First-principles data

Measurements on MoAs2 (C2/m) find a band gap of 0 eV (a metal, no gap). When MoAs2 (P63/mmc) is calculated with rSCAN, the calculated band-gap energy is 0.00 eV.
We ran r²SCAN on Ba2Cd6BiSb (Amm2) (on the lattice of Ba2In6BiSb) and found that its density of electronic states g(E) within roughly 0.2 eV on either side of the Fermi level is 0.235 states/eV per atom.
We ran r²SCAN on Ni6In2N (Fm-3m) (remark: without LO-TO splitting) and found that its maximum zone-center phonon frequency (no LO-TO splitting) is 564 cm⁻¹.
We ran TM on HfZrMn4 (F-43m) and found that its magnetic moment per atom is 0.50 Bohr magnetons per atom.
When CaB2SnO6 (R-3c) is calculated with r²SCAN, the lowest zone-centre optic mode frequency (negative when imaginary) is 60.26 cm⁻¹.
When TiTaZn4 (P4/mmm) (on the lattice of TiVZn4) is calculated with r²SCAN, the mean nearest-neighbor separation is 2.631 Å and the mean Ta-site bond distance (CN = 12) is 2.770 Å.
We ran r²SCAN on Nb2Co3Al (Cmmm) and found that its volume per atom is 13.1 Å³ per atom.
When TaVMoS6 (P3m1) is calculated with rVV10, the bulk modulus B_0 is 54 GPa.
When IrRhSn4 (P4/mmm) is calculated with MS-B86bl, the volume per atom is 21.3 Å³ per atom.
We ran MACE-MPA-0 (machine-learned potential) on Co3NiCu2Sn2 (Fmmm) and found that its volume per atom is 13.2 Å³ per atom.
When ZnSe (P63/mmc) is calculated with WC, the density of electronic states g(E) within roughly 0.2 eV on either side of the Fermi level is 0.169 states/eV per atom and the ⟨v_F⟩ is 3.440 10⁵ m/s.
When Zr2CO (R-3m) (+1% uniaxial strain along [0001]) is calculated with PBEsol, the volume per atom is 12.4 Å³ per atom.
We ran HSE06 on Zn2Hg2SSe3 (P3m1) and found that its calculated band-gap energy is 0.79 eV.
We ran LDA on ScTaC2 (R-3m) (on the lattice of YTaC2) and found that its density of electronic states g(E) within roughly 0.2 eV on either side of the Fermi level is 0.159 states/eV per atom and its ⟨v_F⟩ is 5.968 10⁵ m/s.
When WRu2 (P-1) is calculated with PBEsol, the lowest zone-centre optic mode frequency (negative when imaginary) is 26.54 cm⁻¹.
We ran r2SCAN-L on ZnRuGa (Cmcm) and found that its density of electronic states g(E) within roughly 0.2 eV on either side of the Fermi level is 0.450 states/eV per atom.
When Pd3TeS3Se2 (Cm) is calculated with r2SCAN+D3(BJ)+SOC, the formation energy is -0.31 eV per atom.
When Cu2CdGeSe3Te (Cm) (+0.5% uniaxial strain along [010]) is calculated with r2SCANh, the calculated band-gap energy is 0.68 eV.
When Mn4RhAu3 (I4/mmm) is calculated with r²SCAN (remark: not the ground state; doubtful: it relaxed to a cell whose proportions differ from the given one's by over 8%), the magnetic moment per atom is 2.27 Bohr magnetons per atom.
When Cs2GaCl5 (I4mm) is calculated with PBEsol (remark: doubtful), the hole effective mass (harmonic mean over directions) is 2.611 m₀.
When Sc2InYN4 (P2/m) is calculated with N12, the volume per atom is 12.1 Å³ per atom.
When Mg2Hg2ZnS5 (R3m) is calculated with HISS+SOC, the calculated min. direct gap is 1.929 eV and the hole effective mass (harmonic mean over directions) is 0.451 m₀.
When Ba2TiPtO6 (Fm-3m) (on the lattice of Ba2ZrPtO6) is calculated with mBJ, the calculated band-gap energy is 1.12 eV.
When Cs2LiInCl6 (P-3m1) is calculated with r²SCAN, the formation energy is -1.97 eV per atom.
We ran HSE06+D3(BJ) on PdO2 (P63mc) and found that its calculated band-gap energy is 2.54 eV.
When TiVSi2 (Pmc21) is calculated with TPSS, the formation energy is -0.62 eV per atom.
We ran r2SCAN+SOC on Zn2In3 (P-3m1) and found that its density of electronic states g(E) within roughly 0.2 eV on either side of the Fermi level is 0.383 states/eV per atom.
When In2GaAl3As6 (C222) is calculated with HSE06, the calculated band-gap energy is 1.63 eV.
In the lab, unstrained ZnMoO4 (P-1) shows a volume of 14.27 Å³/atom (diffraction). We ran PBEsol on ZnMoO4 (P2/c) (-4.5% biaxial strain in the (100) plane) and found that its volume per atom is 10.3 Å³ per atom.
When Cd2ZnS3 (Cmc21) is calculated with PBEsol, the formation energy is -0.69 eV per atom.
When TiV6Ga (Amm2) is calculated with r2SCAN+SOC, the density of electronic states g(E) within roughly 0.2 eV on either side of the Fermi level is 1.167 states/eV per atom.
Experiment gives Sn (I41/amd) a volume of 27.06 Å³/atom (298 K, diffraction). When hexagonal diamond Sn (P63/mmc) is calculated with r²SCAN, the volume per atom is 35.4 Å³ per atom.